cementite-type Cr3C by r2SCAN => net magnetic moment 0.01 μB per atom
Al3Ru4Ti (space group #139) by r2SCAN => net magnetic moment 0.00 μB per atom
YNaI4 (space group #10) by r2SCAN => net magnetic moment 0.00 μB per atom
Ba2MgP2 (space group Cmc21) by r²SCAN+rVV10 => net magnetic moment 0.00 μB per atom
Zr5Sb4 (space group #87) by r2SCAN => net magnetic moment 0.00 μB per atom
Ti5In2N3 (space group #166) by r2SCAN => net magnetic moment 0.00 μB per atom
Te2SO7 (space group #31) by r²SCAN+D4 => net magnetic moment 0.00 μB per atom
CaV2O4 (space group Pnma) by r2SCAN => net magnetic moment 0.00 μB per atom
RhGe63 (space group P-43m) by r2SCAN => net magnetic moment 0.00 μB per atom
CoHg7Cu8Ag8Ge8S32 (space group #82) by r2SCAN => net magnetic moment 0.00 μB per atom
TaBe8Cd31Te40 (space group #1) by r²SCAN+rVV10 (remark: the magnetic order is undecided) => net magnetic moment 0.04 μB per atom
Sc2YN3 (space group #12) by r2SCAN => net magnetic moment 0.00 μB per atom
RhAs (space group Pnma) by r2SCAN => net magnetic moment 0.00 μB per atom
ZnMg2S3 (space group #9) by HSEsol => net magnetic moment 0.00 μB per atom
La2SnSb (space group Cmcm) by r2SCAN => net magnetic moment 0.00 μB per atom
Sn15Cu48Ru (space group #42) by r2SCAN (remark: the magnetic order is undecided) => net magnetic moment 0.02 μB per atom
TiGdGe (space group #139) by r2SCAN => net magnetic moment 3.01 μB per atom [measured: saturation moment per atom 2.333 μB (polycrystal, 10 K, saturation magnetisation)]
FeEr2Si2 (space group #12) by r2SCAN (remark: 4f moments left out) => net magnetic moment 0.00 μB per atom
IrRu48W15 (space group #42) by r2SCAN => net magnetic moment 0.00 μB per atom
YRbS2 (space group #166) by r²SCAN+rVV10 => net magnetic moment 0.00 μB per atom
Sc2SiS (space group #141) by r2SCAN => net magnetic moment 0.00 μB per atom
La2Pb5 (space group Cmmm) by r²SCAN+rVV10 => net magnetic moment 0.00 μB per atom
PtCs2Se2 (space group #71) by r²SCAN+rVV10 => net magnetic moment 0.00 μB per atom
Ir3Mo (space group #221) by r2SCAN => net magnetic moment 0.10 μB per atom